## Ba4CaZr5O15 (P4/mmm)
r²SCAN results
atomic volume: 15 Å³ per atom

## C2H8N2S2Zn2 (Pbca)
r2SCAN+rVV10 results
atomic volume: 10 Å³ per atom
experimental value: volume 10.70 Å³/atom (295 K, diffraction)

## NiPt5Ga2 (Pbam)
r²SCAN results
atomic volume: 14 Å³ per atom

## CaLaY2Fe (P4/mmm)
r²SCAN results
atomic volume: 33 Å³ per atom